Computed values

With r²SCAN+rVV10, we obtain for monoclinic rubidium gallium arsenide Rb$_2$GaAs$_2$ in P2$_1$/c, #14 a V/N of 33.6 Å³ per atom. In the lab, Rb2GaAs2 (P21/c) shows a volume of 34.19 Å³/atom (diffraction).
Calculations on hexagonal titanium manganese silicide TiMnSi in P$\bar{6}$2m, #189 with DFT-r2SCAN yield a volume-normalized absorption cross section of a small nanosphere in water (400–700 nm) of 14 μm²/μm³ and a volume-normalized absorption cross section of a small nanosphere in water (700–1350 nm) of 4.4 μm²/μm³.
Calculations on hexagonal HfNiIr intermetallic in P6$_3$/mmc, #194 with DFT-r2SCAN yield a shear elastic modulus of 80.5 GPa, an elastic modulus of 217 GPa, a ν of 0.35, a ρ$_{calc}$ of 16.2 g/cc, a bulk modulus B of 234 GPa and a universal elastic anisotropy index of 0.65.
Calculations on monoclinic lanthanum zinc indium selenide LaZnInSe$_3$ in P2$_1$/m, #11 with r²SCAN+rVV10 shifted to the HSE06 gap yield a 589 nm refractive index for polarization 48° off the c-axis of 3.12, a refractive index at 589 nm for light polarized along b of 3.14 and an index of refraction at 589 nm along a principal axis tilted 39° from a of 3.34.
Calculations on cubic magnesium zinc sulfide MgZn$_3$S$_4$ in P$\bar{4}$3m, #215 with DFT-r2SCAN yield an elastic tensor component C$_{11}$ of 97.5 GPa, an elastic tensor component C$_{12}$ of 60.9 GPa and an elastic tensor component C$_{44}$ of 42.9 GPa.
With DFT-r2SCAN, we obtain for triclinic silver palladium gallium fluoride Ag$_2$PdGaF$_6$ in P$\bar{1}$, #2 a largest magnetic moment from the spin density integrated over an atomic sphere of 0.80 Bohr magnetons.
Calculations on Cu8Au4Ge in Pmm2 with DFT-r2SCAN yield a V$_{zz}$(Ge) of -10.8 ×10²¹ V/m², an asymmetry parameter of the electric field gradient at Ge of 0.01, a Ge quadrupolar coupling magnitude of 51.3 MHz and a position of the highest-frequency peak in the germanium NQR spectrum of 8.55 MHz.
Calculations on V2Al5Ge5 in Cmcm with DFT-r2SCAN yield a lightness in the CIE L*a*b* color space of 80, a CIELAB a* (+ red, − green) of -1, a colour coordinate b* of 0.00 and a CIELAB chroma C* of 1.
With r²SCAN+rVV10, we obtain for C16H11N3 in P-1 a bulk-to-shear modulus ratio of 2.55, a longitudinal acoustic velocity of 3.52 km s⁻¹, a transverse speed of sound of 1.78 km s⁻¹, a mean acoustic wave velocity of 2.00 km s⁻¹, a Debye temperature (Θ$_D$) of 282 K and a κ$_L$,min of 0.88 W/m·K.
Calculations on MnAgAu2 in Fm-3m with DFT-r2SCAN yield an imaginary dielectric function ε$_2$ (interband only) at 3 eV of 8.2 and an imaginary dielectric function ε$_2$ (interband only) at 5 eV of 4.4.
With DFT-r2SCAN, we obtain for tetragonal magnesium iridium beryllium boride Mg$_2$Ir$_5$BeB$_2$ in P4/mbm, #127 a mean Bader effective charge Q$_B$ of Mg of 1.66 e, a mean Bader effective charge Q$_B$ of Ir of -1.03 e, a mean Bader effective charge Q$_B$ of Be of 1.57 e and a mean Bader effective charge Q$_B$ of B of 0.14 e.
With DFT-r2SCAN, we obtain for tetragonal RhPt$_{12}$Cu$_3$ intermetallic in P4/mmm, #123 a computed band-gap energy (incl. SOC) of 0.00 eV.
Calculations on MgPd2Al9 in I41/amd with DFT-r2SCAN yield a Pd 4d orbital occupancy per atom of 9.3, a normalized first moment of the occupied Pd 4d projected density of states about E$_F$ of -4.74 eV, an Al 3p orbital occupancy per atom of 2.2 and a normalized first moment of the occupied Al 3p projected density of states about E$_F$ of -4.25 eV.
Calculations on triclinic C$_6$H$_6$LaNO$_8$S in P$\bar{1}$, #2 with r²SCAN+rVV10 yield an electron DOS effective mass of 8.9 m_e, an electron effective density of states (Nc) at room temperature of 6.7e+20 cm^-3, an energy separation to the next conduction band of 0.09 eV, an effective mass of a hole (m*$_h$) of 12 m_e, a hole DOS effective mass of 11 m_e and an effective valence band density of states (300 K) of 9.2e+20 cm^-3.
Calculations on monoclinic calcium bismuth oxide CaBiO$_3$ in P2$_1$/c, #14 with DFT-HSE06 yield a computed electronic band gap of 1.58 eV.
With DFT-r2SCAN, we obtain for tetragonal CoPd$_6$Cu intermetallic in P4/mmm, #123 a mean Bader effective charge Q$_B$ of Co of 0.62 e, a mean Bader effective charge Q$_B$ of Pd of -0.15 e and a mean Bader effective charge Q$_B$ of Cu of 0.30 e.